Formula, Symmetry, Case, Method, E_f [eV atom⁻¹], experiment
CeIr2Si2, I4/mmm, -, DFT (r2SCAN), -1.13, -
CrB-type calcium monosilicide, -, -, r²SCAN+rVV10, -0.62, "formation enthalpy = -99.21 kJ/mol (powder, 298 K, Knudsen effusion mass spectrometry and microbalance)"
Ti₃Mo₂Ga₂C₄, R3̄m, -, DFT (r2SCAN), -0.65, -
Cs₃(HF₂)₂I, Amm2, -, DFT (r2SCAN), -2.27, -
RhGeAs, P21/c, -, DFT (r2SCAN), -0.43, -
Na₃BaLaO₄, Pm, -, DFT (r2SCAN), -2.32, -
ThPtZn, Pnma, -, DFT-PBEsol, -0.88, -
Na₃HoCl₆, P2₁/c, -, r²SCAN+rVV10, -2.37, -
La₃Tl₅, Cmcm, -, DFT (r2SCAN), -0.54, -
ThGe(PO₄)₂, P1̄, -, DFT (r2SCAN), -2.70, -
ScCoSb, F4̄3m, -, DFT (r2SCAN), -0.62, -
Na2ThF6, P321, -, DFT (r2SCAN), -3.85, -
K₂Pd₃Ge, R3̄m, -, DFT (r2SCAN), -0.24, -
Co₂PtCu, R3̄m, -, DFT (r2SCAN), -0.11, -
ThTe₃ (thorium tritelluride), Cmcm, -, rev-vdW-DF2, -0.95, -
Mg(OH)I, Pnma, -, r²SCAN+rVV10, -1.65, -
double perovskite La₂MgZrO₆, -, -, DFT (r2SCAN), -3.60, -
SrBeSi, P6₃/mmc, -, DFT (r2SCAN), -0.33, -
NaBaH₃, Imma, -, DFT (r2SCAN), -0.47, -
Ba2ScGaO5, P63/mmc, -, DFT (r2SCAN), -3.01, -
CsPt₄Zn₂, P4/mmm, -, DFT-PBE, -0.23, -
RaAcGaO₄, I4mm, -, DFT (r2SCAN), -2.82, -
Th₂SbN₂, I4/mmm, -, r²SCAN+rVV10, -1.78, -
rock-salt strontium monoselenide, Fm3̄m, -, DFT (r2SCAN), -2.38, "formation enthalpy = -385.8 kJ/mol, or -1.999 eV/atom (298 K)"
Pb₂CdTeO₆, R3̄, -, r²SCAN+rVV10, -1.33, -
ThCr2Si2-type LaCo₂Si₂, -, -, DFT (r2SCAN), -0.65, -
2Ha-tantalum(IV) selenide, -, -, r²SCAN+rVV10, -0.94, -
FeSi-type PtAl, -, spin-restricted, DFT (r2SCAN), -1.11, PtAl (P213): formation enthalpy = -47.95 kcal/mol (298 K)
Ba₂ZnGe₂OS₆, P4̄2₁m, -, DFT (r2SCAN), -1.47, -
TlScSe₂, P6₃/mmc, spin-restricted, r²SCAN+rVV10, -1.46, -
RaSrSbH, P4/nmm, -, r²SCAN+rVV10, -1.04, -
AgZn₂GaS₄, I4̄, -, r²SCAN+rVV10, -0.78, -